Computed values

DFT (r2SCAN) predicts that ScV2O4 (space group I41/amd) has a mass density of 4.45 g/cm^3, a decomposition energy (negative if stable) of 34 meV/atom, an E_coh per atom of 6.48 eV atom⁻¹ and a DOS(E_F) of 0.15 per eV per atom.

r²SCAN+rVV10, against HSE06's band edges predicts that C on As's site in NdAsO4 (space group I41/a) (remark: 4f levels left out) has a donor ionization energy of 4.56 eV.

DFT (r2SCAN) predicts that Sr7Ti6Ir2MoO24 (space group P1) has a G-modulus of 85 GPa and an E of 216 GPa.

DFT (r2SCAN) predicts that Hf3ZrO (space group Cm) has an elongation ratio of the Wulff shape of 1.02, an ECS flatness of 1.033, a ⟨γ⟩_Wulff of 1.92 J/m^2, a formation energy of a 5 nm nanoparticle of -0.859 eV atom⁻¹ and a sphericity (Wulff construction) of 0.94.

r²SCAN+rVV10 predicts that Ca2RuO4 (space group Pbca) has an elongation ratio of the Wulff shape of 1.02, an ECS flatness of 1.1, a proportion of the equilibrium particle surface occupied by the dominant facet type of 35 %, a ⟨γ⟩_Wulff of 1.303 J/m^2 and a formation energy of a 5 nm nanoparticle of -2.294 eV atom⁻¹.

hybrid DFT (HSE06) predicts that CdAs2 (space group I4122) has a calculated band gap of 0.9 eV. As measured, it has a band gap of 1.0 eV (approximate value, crystalline).

HSE06, of the electrons alone, at long wavelengths gives Zn3Mo2O9 (space group P21/m) a n_max − n_min of 0.034 and an index of refraction of 1.776.

DFT (r2SCAN) predicts that Sc2MgHf (space group P-6m2) has a formation energy from the elements of 0.0 eV atom⁻¹.

hybrid DFT (HSE06) gives Mg24Zn7MoTe32 (space group P-42m) a calculated band gap of 1.2 eV.

DFT (r2SCAN) predicts that Ti2Ta2C3 (space group R-3m) (face: (0 1 2)) has a ⟨γ⟩_Wulff of 2.22 J/m^2, a proportion of the equilibrium particle surface occupied by the dominant facet type of 91.7 %, an ECS flatness of 1, an elongation ratio of the Wulff shape of 1.06, a sphericity (Wulff construction) of 0.82 and a formation energy of a 5 nm nanoparticle of -0.653 eV atom⁻¹.

DFT (r2SCAN) gives SrGa4 (space group I4/mmm) a V/N of 21 Å3/atom. Experiment gives it a volume of 21.19 Å³/atom (diffraction).

r²SCAN+rVV10 predicts that NaBiF6 (space group R-3) has a mass density of 4.88 g/cm^3, a decomposition energy (negative if stable) of -69 meV/atom and an E_coh per atom of 3.49 eV atom⁻¹.

DFT (LDA) gives the (11-20) surface of SrPd5 (space group P6/mmm) a WF of 4.4 eV.

DFT (r2SCAN) predicts that a (11-23)-oriented surface of V3Ru4Si (space group R-3m) has a WF of 4.2 eV.

DFT (r2SCAN) gives La16RuPd31B32C16 (space group I-42m) a V/N of 13 Å3/atom.

DFT (r2SCAN) gives Y2Si3 (space group P-1) a mass density of 4.25 g/cm^3, a decomposition energy (negative if stable) of 58 meV/atom, an E_coh per atom of 5.16 eV atom⁻¹ and a DOS(E_F) of 0.38 per eV per atom.

DFT (r2SCAN) gives LaSnGe (space group Cmcm) a magnetization M of 0.0 μ_B/atom.

DFT (r2SCAN) predicts that Sc7Al8TiF48 (space group R-3) has a formation energy from the elements of -4.0 eV atom⁻¹.

DFT (r2SCAN) gives a (11-21)-oriented surface of LiAgTiF6 (space group P321) (remark: may be polar) a surface formation energy of 0.3 J/m^2.

r²SCAN+rVV10 predicts that half-Heusler FeTiTe has a V/N of 16 Å3/atom.

DFT (r2SCAN) predicts that the (21-31) surface of HfCuGe (space group P-62m) has a surface formation energy of 1.6 J/m^2.

DFT (r2SCAN) predicts that Nb2Ni7 (space group C2/m) has a mass density of 9.27 g/cm^3, a decomposition energy (negative if stable) of 8 meV/atom, an E_coh per atom of 5.29 eV atom⁻¹ and a DOS(E_F) of 0.66 per eV per atom.

DFT (r2SCAN) predicts that Sc2InSe (space group P4/nmm) has a formation energy from the elements of -1.0 eV atom⁻¹.

r²SCAN+rVV10 gives ordered In0.5Ga0.5N (space group I-42d) a G-modulus of 78 GPa and an E of 203 GPa.